{"formula": "hexagonal LiO", "case": "+1.6% biaxial strain in the (10-10) plane, other dimensions held", "xc": "r2SCAN", "calculated VBM–CBM gap [eV]": 2.67, "expt.": "unstrained LiO (P63/mmc): optical gap = 3.0 eV (powder, 295 K, UV/Vis diffuse reflectance)"}
{"formula": "Sc2SrSnO6", "sg": "R3", "xc": "r2SCAN", "total (electronic + ionic) dielectric constant": 15.2}